beta-silicon nitride, ε$_{biax}$ = -1.6% in the (0001) plane; PBEsol; lowest optical-branch frequency at the BZ center (negative for an imaginary mode) 161.7 cm^-1; orientationally averaged electronic relative permittivity ε$_r$,∞ 4.293; vs lab value: unstrained Si3N4 (P63/m): electronic permittivity 4
ScSbO4 (I-4); PBEsol; lowest optical-branch frequency at the BZ center (negative for an imaginary mode) 58.91 cm^-1; orientationally averaged electronic relative permittivity ε$_r$,∞ 2.434; mean long-wavelength refractive index 1.560; birefringence Δn (n$_e$ − n$_o$) 0.004
Al2NP (P3m1), +1% biaxial strain in the (0001) plane; PBEsol+D3(BJ); lowest optical-branch frequency at the BZ center (negative for an imaginary mode) 139.9 cm^-1
ScGaO$_3$ (C2/m); SevenNet-l3i5 (machine-learned potential); lowest optical-branch frequency at the BZ center (negative for an imaginary mode) -36.10 cm^-1
HfZrVN$_3$ (Imm2); MACE-MPA-0 (machine-learned potential); lowest optical-branch frequency at the BZ center (negative for an imaginary mode) 107.3 cm^-1
MgReAs2 (R3m); PET-OMAD-S (machine-learned potential); lowest optical-branch frequency at the BZ center (negative for an imaginary mode) 54.10 cm^-1
WO3 (Pm-3m), +0.75% biaxial strain in the (001) plane; PBE; lowest optical-branch frequency at the BZ center (negative for an imaginary mode) -336.7 cm^-1
β-InSe (P63/mmc), at 2 GPa; LDA; lowest optical-branch frequency at the BZ center (negative for an imaginary mode) 26.21 cm^-1
In$_3$Ga$_2$Sb$_3$As$_2$ (Imm2); PET-OMat-S (machine-learned potential); lowest optical-branch frequency at the BZ center (negative for an imaginary mode) 34.21 cm^-1
ordered AuCl$_{0.5}$I$_{0.5}$ (P3m1); PET-MAD-S 1.6 (machine-learned potential); lowest optical-branch frequency at the BZ center (negative for an imaginary mode) -74.25 cm^-1
chalcopyrite beryllium silicon nitride, -1.6% uniaxial strain parallel to [001]; PBEsol; lowest optical-branch frequency at the BZ center (negative for an imaginary mode) 437.4 cm^-1; orientationally averaged electronic relative permittivity ε$_r$,∞ 4.607; mean long-wavelength refractive index 2.147; birefringence Δn (n$_e$ − n$_o$) 0.003
La$_2$PbGeO$_6$ (P4/mmm); PBEsol; lowest optical-branch frequency at the BZ center (negative for an imaginary mode) -233.0 cm^-1
TiAgAl$_2$ (P4/mmm), P = 6 GPa; PBE; lowest optical-branch frequency at the BZ center (negative for an imaginary mode) 158.0 cm^-1
Ba$_2$NbSnO$_6$ (Pmm2); MACE-MPA-0 (machine-learned potential) (remark: doubtful); lowest optical-branch frequency at the BZ center (negative for an imaginary mode) 72.38 cm^-1
Ga6Al2NAs7 (P3m1); MACE-MPA-0 (machine-learned potential); lowest optical-branch frequency at the BZ center (negative for an imaginary mode) 29.64 cm^-1
MnB2 (P6/mmm), -3.6% biaxial strain in the (11-20) plane; r2SCAN (remark: not the ground state; doubtful); lowest optical-branch frequency at the BZ center (negative for an imaginary mode) 341.0 cm^-1
CdZnSeTe (R3m); MACE-MPA-0+D3(BJ) (machine-learned potential); lowest optical-branch frequency at the BZ center (negative for an imaginary mode) 29.04 cm^-1
ordered HgSe$_{0.8}$Te$_{0.2}$ (I$\bar{4}$m2); Stillinger-Weber (force field); lowest optical-branch frequency at the BZ center (negative for an imaginary mode) 33.05 cm^-1
Mn$_6$CuAlC$_2$ (P4/mmm); PET-OMat-S (machine-learned potential); lowest optical-branch frequency at the BZ center (negative for an imaginary mode) 121.8 cm^-1
gallium(II) sulfide (GaS), isolated sheet; r2SCAN+D3(BJ); lowest optical-branch frequency at the BZ center (negative for an imaginary mode) 72.45 cm^-1
SC16 copper(I) bromide; PBEsol; lowest optical-branch frequency at the BZ center (negative for an imaginary mode) 54.80 cm^-1
ZrPtSi (F$\bar{4}$3m), using the TiPtSi cell parameters; PBE; lowest optical-branch frequency at the BZ center (negative for an imaginary mode) 251.7 cm^-1
Co$_3$In$_2$ (R$\bar{3}$m); PET-OMat-S (machine-learned potential); lowest optical-branch frequency at the BZ center (negative for an imaginary mode) 70.62 cm^-1
ordered W$_{0.25}$Mo$_{0.75}$ (Cmmm), -1.5% uniaxial strain parallel to [010]; r2SCAN; lowest optical-branch frequency at the BZ center (negative for an imaginary mode) 101.7 cm^-1